{"formula": "HfInSe2", "sg": "R-3m, no. 166", "xc": "PBEsol", "volume per atom [Å³ per atom]": 26}
{"formula": "Cd2Sn2Se3Te", "sg": "P4mm, no. 99", "xc": "PBEsol", "volume per atom [Å³ per atom]": 26}
{"formula": "Mn7Pd9", "sg": "I4/mmm, no. 139", "case": "P = 3 GPa", "xc": "PBEsol", "remark": "not the ground state", "volume per atom [Å³ per atom]": 14}
{"formula": "VSn2S4Se2", "sg": "Cm, no. 8", "case": "ferromagnetic order", "xc": "rVV10", "volume per atom [Å³ per atom]": 24}
{"formula": "Au2CuSn", "sg": "Fm-3m, no. 225", "case": "P = 2 GPa", "xc": "PET-OMat-S (machine-learned potential)", "volume per atom [Å³ per atom]": 18}
{"formula": "RaAgSF", "sg": "P4/nmm, no. 129", "xc": "r²SCAN", "volume per atom [Å³ per atom]": 22}
{"formula": "SbOBr (antimony oxybromide)", "sg": "P4/nmm, no. 129", "xc": "r²SCAN+D3(BJ)", "volume per atom [Å³ per atom]": 20}
{"formula": "calcium ferrite-type CaAl2O4", "sg": "Pnma, no. 62", "case": "-1.5% (001) biaxial strain", "experiment": "unstrained CaAl2O4 (P21/c): volume 12.73 Å³/atom (diffraction)", "xc": "rigid-ion Morse (force field)", "volume per atom [Å³ per atom]": 9}
{"formula": "MgZr4N5", "sg": "Immm, no. 71", "case": "+1.5% (001) biaxial strain", "xc": "BEEF-vdW", "volume per atom [Å³ per atom]": 12}
{"formula": "NpRu2Si2", "sg": "I4/mmm, no. 139", "experiment": "volume 16.33 Å³/atom (diffraction)", "xc": "r²SCAN", "volume per atom [Å³ per atom]": 17}
{"formula": "Ru2CoNi2Al3", "sg": "R3m, no. 160", "case": "+3% [1-100] uniaxial strain", "xc": "r²SCAN", "volume per atom [Å³ per atom]": 13}
{"formula": "ScCuHf2N4", "sg": "Cmcm", "xc": "PET-OMat-S (machine-learned potential)", "volume per atom [Å³ per atom]": 12}